DFT results

With r2SCAN+SOC, we obtain for AuGa2AlSb4 (C2/m, #12) a density of states within about 0.2 eV of the Fermi level of 0.456 states/eV per atom.
Calculations on GeSc2S4 (R3m, #160) with rVV10 yield a lowest optical phonon at the zone centre (negative if imaginary) of 35.61 cm⁻¹.
Calculations on MgRhZn (I4mm, #107) with rSCAN (remark: doubtful: it includes the strain energy of another functional's geometry) yield a formation energy of -0.44 eV/atom.
Calculations on MnAu2Ga (Fm-3m, #225) (-1.2% uniaxial strain along [110]) with DFT (r2SCAN) yield a net magnetic moment of 1.04 μB/atom.
With DFT (LDA), we obtain for Ruddlesden-Popper Ba2SnO4 (+1.5% shear strain between [001] and [100]) (remark: without LO-TO splitting) a highest zone-center phonon frequency of 646 cm-1.
Calculations on BaMg2Ag3 (P6/mmm) with r2SCAN+SOC yield a calculated band gap of 0.00 eV.
Calculations on TaNi4 (I4/m, #87) with HISS yield a lowest optical phonon at the zone centre (negative if imaginary) of 152.6 cm⁻¹.
Calculations on LaCr2Si2C (P4/mmm, #123) (+0.5% uniaxial strain along [001]) with DFT (r2SCAN) yield a volume of 14.5 Å³/atom.
Calculations on TiPt6Pd (P4/mmm, #123) (at 5 GPa) with r2SCAN+SOC yield a calculated band gap of 0.00 eV.
Calculations on ordered SrZn1.5Cd0.5O3 (C2, #5) (on the lattice of Ba2Zn3CdO6) with DFT (PBEsol) yield a lowest optical phonon at the zone centre (negative if imaginary) of -83.11 cm⁻¹.
With BEEF-vdW, we obtain for HfZrCo2Zn (C2, #5) a density of states within about 0.4 eV of the Fermi level of 0.907 states/eV per atom.
With hybrid DFT (HSE06), we obtain for Fr2AgAsCl6 (Fm-3m, #225) a calculated smallest direct gap of 3.270 eV.
With PBEsol+DMFT, we obtain for TiSi3C4 (Amm2, #38) a calculated band gap of 1.44 eV.
With DFT (PBEsol), we obtain for KLiZrF6 (P312, #149) a bulk modulus of 26 GPa.
Calculations on VWSe2Te2 (P-6m2, #187) with r2SCAN+rVV10 (remark: without LO-TO splitting) yield a highest zone-center phonon frequency of 323 cm-1.
With hybrid DFT (HSE06), we obtain for Mg2SiO4 (P-3m1, #164) (+3.6% uniaxial strain along [11-20], other dimensions held) a calculated smallest direct gap of 6.419 eV. When unstrained Mg2SiO4 (Pnma) is measured, the optical gap is 8.4 eV (optical absorption and reflectivity).
Calculations on L12 TiCo3 (Pm-3m, #221) (+2.4% biaxial strain in the (110) plane, other dimensions held) with MS-B86bl (remark: doubtful) yield a density of states within about 0.2 eV of the Fermi level of 0.666 states/eV per atom, a mean Fermi velocity of 2.797 10⁵ m/s, a spin polarisation near the Fermi level of -91.39 %, a largest spin moment on one atom of 1.278 μB, an energy relative to the unstrained cell of 13.37 meV/atom and a mean in-plane stress, positive in tension of 8.245 GPa.
With PET-OMat-S (machine-learned potential), we obtain for MoTa2V3C3 (P3m1, #156) an elastic constant C44 of 74.80 GPa, a Poisson's ratio (Hill average) of 0.305, a longitudinal speed of sound in a polycrystal of 6.114 km/s, a transverse speed of sound in a polycrystal of 3.237 km/s and an elastic Debye temperature of 467.6 K.
With r2SCAN+D4, we obtain for ordered Cd0.6Zn0.2Hg0.2Se0.6Te0.4 (Cm, #8) (remark: doubtful: it includes the strain energy of another functional's geometry) a formation energy of -0.57 eV/atom.
Calculations on ordered Ta0.25Nb0.75W0.5Mo0.5 (I4mm, #107) with hybrid DFT (HSE06) yield a calculated band gap of 0.00 eV.
With DFT (r2SCAN), we obtain for RbCaH2F (P4/mmm) (-0.8% uniaxial strain along [100]) a lattice constant c of 4.468 Å, a density of 2.718 g/cm³, a mean distance to the nearest neighbour of 2.419 Å, a shortest distance from Ca to its first shell of neighbours of 2.228 Å, a longest distance from Ca to its first shell of neighbours of 2.248 Å and a mean transverse strain of 0.098 %.
With DFT (r2SCAN), we obtain for ordered Mg0.5Cd0.25Zn0.25Se (P-4m2, #115) (-1% biaxial strain in the (110) plane) an energy relative to the unstrained cell of 0.873 meV/atom and a mean in-plane stress, positive in tension of -0.545 GPa.
Calculations on LaNi2As2 (I4/mmm, #139) (-1.5% biaxial strain in the (001) plane) with DFT (r2SCAN) yield a strain normal to the (001) plane of 3.047 %.
Calculations on MgGa5O8 (F-43m, #216) with HISS yield a density of states within about 0.4 eV of the Fermi level of 0.080 states/eV per atom.